sodium cadmium tin bromide Na2CdSnBr6 (space group R3, #146), neutral bromine vacancy (site 2 of 2), 30-atom cell | LDA (remark: doubtful: the moment doesn't fit the electron count, so bands are partly filled on this k-mesh) | calculated widest gap near the Fermi level: 1.686 eV | calculated gap between filled and empty levels: 0.000 eV
MgYAu4Zn2 (space group R-3m), (11-20) surface, 9.0 Å film | r2SCAN | surface energy: 1.06 J/m²
Cu2SnS2Se(110) (space group Cmc21, #36), 11.6 Å film | N12-SX | ionization potential: 5.21 eV
Mg3SeTe2(010) (space group Cc, #9), 20.0 Å film | HSE06 | electron affinity: 3.08 eV
Mg2Y2Cu (space group Ibam), (010) surface, 13.5 Å film | PBEsol | work function: 2.98 eV
CuAl3 (space group P-3m1), Si substituting for Al (site 3 of 7), 2.08% Si | HISS (remark: doubtful: differences from other cells or methods may come from unequal k-meshes, smearings or other settings) | density of states within about 0.4 eV of the Fermi level: 0.282 states/eV per atom
Mg6InGa5 intermetallic (space group C2/m, #12), neutral magnesium vacancy (next to 6 Ga, 2 In and 4 Mg), 24-atom cell | PBEsol | density of states within about 0.4 eV of the Fermi level: 0.379 states/eV per atom
Mg3La3AuIn2 intermetallic (space group P31m, #157) | HSE06 | density of states within about 0.4 eV of the Fermi level: 0.694 states/eV per atom
TaMnFeSn intermetallic (space group F-43m, #216) | PBEsol+DMFT | largest lasting moment of a d shell in the paramagnet: 0.158 μB | largest instantaneous moment of a d shell: 1.820 μB
scandium silver antimonide ScAg2Sb (space group P4/mmm, #123), neutral antimony vacancy, 32-atom cell | r²SCAN-L | density of states within about 0.4 eV of the Fermi level: 0.421 states/eV per atom
Ge2STe (space group R3m), (11-20) surface, 4.0 Å film | HSE06 | calculated smallest direct gap: 1.533 eV
BeZnSi2P4 (space group I-4), Sb substituting for Zn, 1 in 4 | r2SCAN | substitution energy: 4.11 eV
SrAuBi intermetallic (space group F-43m, #216), neutral gold vacancy, 24-atom cell, from the pure elements | PET-MAD-S 1.6 (machine-learned potential) | formation energy: 0.35 eV
strontium magnesium tin oxide Sr5MgSn2O (space group Cm, #8) | SevenNet-l3i5 (machine-learned potential) | highest zone-centre vibration of the computed cell: 379.6 cm⁻¹ | energy of mixing from Sr6Sn2O and Mg6Sn2O in the P-3m1 structure: -30.95 meV/atom
Eu5Pd2 intermetallic (space group C2/c, #15) | PBEsol | formation energy: -0.49 eV per atom
SrLa5Ag6 intermetallic (space group Cmmm, #65), (100) facet, 8.0 Å film | r²SCAN+SOC | work function: 2.88 eV
alpha-NiMoO4 (space group C2/m), Ru substituting for Ni (site 1 of 2), 1 in 4 | PBEsol | net spin moment of the cell: 6.001 μB | largest spin moment on one atom: 1.471 μB
tantalum tungsten tin sulfide TaW2SnS8 (space group Imm2, #44), neutral fluorine interstitial, 24-atom cell | r²SCAN+rVV10+SOC (remark: doubtful: the cells may differ in a second way, such as a distortion that only some of them made, so their differences needn't come from the stated change) | density of states within about 0.4 eV of the Fermi level: 0.096 states/eV per atom
Sn2O3 (space group R-3), sheet, 2 layers | r²SCAN+rVV10 | cleavage energy: 0.26 J/m²
yttrium gallium arsenide Y10Ga3As3 (space group P-62m, #189), hafnium incorporated on the yttrium sublattice (8-fold site), 10% Hf | r2SCAN | lattice constant a: 8.445 Å | lattice constant c: 6.319 Å | mean distance from the doped site to its 8 nearest neighbours: 3.014 Å | change in volume per atom: -3.099 %
Fe2S3N (space group Pm) | MACE-MPA-0 (machine-learned potential) | formation energy: -0.12 eV per atom
V2FeS4 (space group C2/m) | HSE06 | calculated band gap: 0.00 eV
Sc4Pt2AgZn intermetallic (space group R-3m, #166) | HSE06 | calculated band gap: 0.00 eV
cesium mercury indium telluride CsHg2InTe4 (space group I222, #23), neutral cesium vacancy, 32-atom cell | r2SCAN | net spin moment of the cell: 1 μB | largest spin moment on one atom: 0.065 μB
WMoS2Se2 (space group C2/m), sheet, 1 layer | rev-vdW-DF2 | calculated band gap: 1.70 eV [experiment: WMoS2Se2 (alloy, P63/mmc): optical gap 1.74 eV (nanostructure, UV-Vis absorbance)]
KNa2Pb2Cl8 (space group P-1) | PET-MAD-S 1.6 (machine-learned potential) | volume: 30.7 Å³ per atom
CoPtZn2 intermetallic (space group Fm-3m, #225), (110) facet, 8.3 Å film | PBEsol | density of states within about 0.2 eV of the Fermi level: 0.895 states/eV per atom | largest spin moment on one atom: 1.325 μB
lanthanum nickel zinc silicide La2Ni3ZnSi4 (space group P-4m2, #115), neutral silicon vacancy (site 3 of 3), 30-atom cell | BEEF-vdW | density of states within about 0.4 eV of the Fermi level: 0.516 states/eV per atom
In2STe2 (space group Fdd2), neutral Te vacancy, 30-atom cell | r²SCAN+D3(BJ) | calculated widest gap near the Fermi level: 1.076 eV | calculated gap between filled and empty levels: 1.076 eV
Ag6InAl intermetallic (space group R-3, #148) | PBEsol | bulk modulus: 98 GPa
AsSeCl (space group C2/m, #12), isolated sheet, 1 layer | PBEsol+D3 | electron affinity: 4.48 eV
RuIrCu2Al8 intermetallic (space group C222, #21), gallium incorporated on the aluminum sublattice (next to 11 Al, 2 Cu, 1 Ir and 1 Ru), 1 in 24 | r2SCAN | substitution energy: 0.34 eV